Simulation summary

Al4NiCoRu2 (R-3m, No. 166), +3.6% strain applied along the [0001] axis
functional: PBE
density of states within about 0.2 eV of the Fermi level: 0.225 states/eV per atom
energy relative to the unstrained cell: 13.64 meV/atom
uniaxial stress, positive in tension: 9.162 GPa

Al2Pb (Immm, No. 71)
functional: PBE
density: 6.301 g/cm³
mean distance to the nearest neighbour: 2.925 Å
lattice constant a: 3.184 Å
lattice constant b: 3.966 Å
lattice constant c: 10.90 Å
mean distance from the Pb site to its 12 nearest neighbours: 3.299 Å

CoTi (R-3m, No. 166)
functional: PBE
formation energy: -0.08 eV per atom
experiment: CoTi (Pm-3m): formation enthalpy = -82.6 kJ/mol (298 K, direct synthesis calorimetry)

Ir3Ni3Cd8 (C2/m), +2.4% biaxial strain in the (010) plane
functional: SevenNet-0 (machine-learned potential)
energy relative to the unstrained cell: 6.035 meV/atom
mean in-plane stress, positive in tension: 2.141 GPa

lithium niobate-type TiMgO3
functional: r2SCAN+rVV10
bulk modulus: 182 GPa
experiment: TiMgO3 (R-3): bulk modulus = 161 GPa (single crystal, high-pressure single-crystal X-ray diffraction)

AlGaN2 (P3m1, No. 156)
functional: PET-OMAD-S (machine-learned potential)
remark: without LO-TO splitting
highest zone-center phonon: 692 cm⁻¹

AlN (F-43m, No. 216), -2% (111) biaxial strain
functional: GW (G0W0 from PBE)
calculated band gap: 4.66 eV
experiment: unstrained AlN (zinc blende, F-43m): band gap = 5.34 eV (indirect)

orthorhombic MgGeN2 (Pna21, No. 33)
functional: HSE06@PBE
calculated smallest direct gap: 4.092 eV
experiment: MgGeN2 (Pna21): band gap = 4.28 eV (film, optical transmittance)

AgAuMg2 (Fm-3m, No. 225), -3% (111) biaxial strain
functional: PET-OMAD-S (machine-learned potential)
volume: 16.7 Å³ per atom

NbP (I41md, No. 109)
functional: AM05
elastic constant C44: 105.7 GPa
Poisson's ratio (Hill average): 0.269
longitudinal speed of sound in a polycrystal: 7.334 km/s
transverse speed of sound in a polycrystal: 4.120 km/s
elastic Debye temperature: 547.1 K
experiment: C44 = 109 GPa (tetragonal non-centrosymmetric, single crystal, 77 K, ultrasound pulse-echo)

VAlCd4O8 (P2/m, No. 10)
functional: LDA
electron effective mass: 0.50 electron masses

Rb2FCl (Pma2, No. 28), -1.5% strain applied along the [100] axis
functional: PBE
lattice constant a: 6.206 Å
lattice constant b: 6.450 Å
lattice constant c: 6.554 Å
density: 2.853 g/cm³
mean distance to the nearest neighbour: 2.843 Å
shortest distance from Cl to its first shell of neighbours: 3.124 Å